Computed values

GGA-PBEsol gives ScYO4 in Cm a cell length a of 6.661 Å, a cell length b of 3.543 Å and a c of 5.892 Å. r²SCAN gives ordered PdSe0.75S1.25 in P3m1 a density of states N(E) averaged over approximately EF ± 0.4 eV of 0.330 states/eV per atom. HSE predicts that a film with its surfaces parallel to the (001) planes of Sr2SbBr (approximately 10 Å thick, {100} in cubic notation, with arsenic replacing the outermost antimony) has a calculated band gap Eg of 1.68 eV. GGA-PBEsol predicts that a (001)-oriented Sn2Pd8Pt surface in Immm (11.8 Å thin film) has a surface energy γ of 1.59 J/m2. r²SCAN predicts that PdIrCo2Si2 in P-4m2 has a volume per atom of 13.5 Å3/atom. r²SCAN+SOC predicts that a neutral Hf-on-Ti antisite (Hf_{Ti}) in InTiHfN in P-3m1 (32-atom simulation cell, with respect to the elemental phases) (remark: doubtful: it includes the strain energy of another functional's geometry) has an E_form of 0.21 eV. r²SCAN+rVV10 predicts that GaNiFeNb in I-4m2 has a density of states N(E) averaged over approximately EF ± 0.4 eV of 0.586 states/eV per atom. GGA-PBEsol gives a (0001)-oriented Au4Y2Mg3 surface in P-3m1 (9.5 Å thin film) a density of states N(E) averaged over approximately EF ± 0.2 eV of 0.588 states/eV per atom. r²SCAN predicts that a neutral H interstitial in BaScCuTe3 in Cmcm (36-atom cell) has a maximum change in position of a host atom of 0.327 Å. HSEsol+SOC predicts that a (10-10)-oriented Bi2Ti6P surface in P-62m (6.3 Å thin film) (remark: doubtful: it includes the strain energy of another functional's geometry) has a surface energy γ of 1.39 J/m2. HSE06+SOC gives the neutral Cl vacancy (V_{Cl}) in PdRb2Br4Cl2 in I4/mmm (36-atom host supercell) a calculated widest DOS gap near the Fermi level EF of 1.282 eV, a calculated HOMO-LUMO energy gap ΔEHL of 1.282 eV, a cell spin magnetic moment of 0.987 μB, a highest spin moment of any atom of 0.507 μB and a largest magnitude of the atomic orbital moment μL of 0.014 μB. GGA-PBEsol predicts that the (110) surface of NiZnAl4 in I41/amd (4.1 Å film) has a density of states N(E) averaged over approximately EF ± 0.2 eV of 0.554 states/eV per atom. r²SCAN predicts that the (010) surface of SrSn5Te6 in C2/m (13.5 Å film) has a mean NN distance of 3.009 Å, a separation of the film's two opposite outermost atomic planes of 11.68 Å and a minimum distance between any two atoms of 2.910 Å. MS-B86bl gives SnPt6Nb in P4/mmm a density of states N(E) averaged over approximately EF ± 0.4 eV of 0.602 states/eV per atom. SevenNet-l3i5 (machine-learned potential) gives NiCu4Co3 in Pm a speed of sound (shear waves, polycrystal) of 2.751 km/s and a Debye temperature from elastic wave velocities of 410.2 K. DD-r²SCANH predicts that P substituting for Sn (P_{Sn}) in strontium orthostannate (Sr2SnO4) in P4_2/ncm (1 in every 4 substituted) has a calculated widest DOS gap near the Fermi level EF of 3.121 eV and a calculated HOMO-LUMO energy gap ΔEHL of 0.000 eV. Experimentally, undoped Sr2SnO4 (Cmce) has an optical gap of 4.6 eV (roughly, at an unstated temperature, by optical absorption). PET-OMat-S (machine-learned potential) gives the (010) surface of Cu2ZnSiSSe3 in Cm (15.4 Å film) a surface energy γ of 0.43 J/m2. PBEsol+D3 gives the (11-20) surface of RbMgSbBr6 in P312 (10.6 Å film) an E_vac − E_CBM of 3.77 eV. SOGGA predicts that Mo2Ti3Hf3N8 in P2/m has a density of states N(E) averaged over approximately EF ± 0.4 eV of 0.466 states/eV per atom. PET-OMat-S (machine-learned potential) gives the neutral Ag vacancy (V_{Ag}) (14-fold site) in Ag3Au2Mg4 in P-3m1 (36-atom simulation cell, with respect to the elemental phases) an E_form of 0.56 eV. rev-vdW-DF2 predicts that Se substituting for C (Se_{C}) (next to 4 Mo and 2 W) in ordered W0.5Mo0.5C in Imm2 (1 in every 16 substituted) has a density of states N(E) averaged over approximately EF ± 0.4 eV of 0.189 states/eV per atom. GGA-PBEsol gives a film with its surfaces parallel to the (001) planes of InRh2Ta2 (thickness t ≈ 8 Å (ordered-cell indices), V substitution at the outermost Ta sites) a work function Φ of 3.90 eV. GGA-PBEsol predicts that BiTeS in C2/m has a cell length a of 14.81 Å, a cell length b of 4.266 Å, a c of 5.636 Å, a calculated density of 6.888 g cm⁻³, a mean NN distance of 2.761 Å and a β (conventional cell) of 93.07 deg. GGA-PBEsol predicts that a (101)-oriented PtSe surface in P4_2/m (9.6 Å thin film) has a surface energy γ of 0.93 J/m2.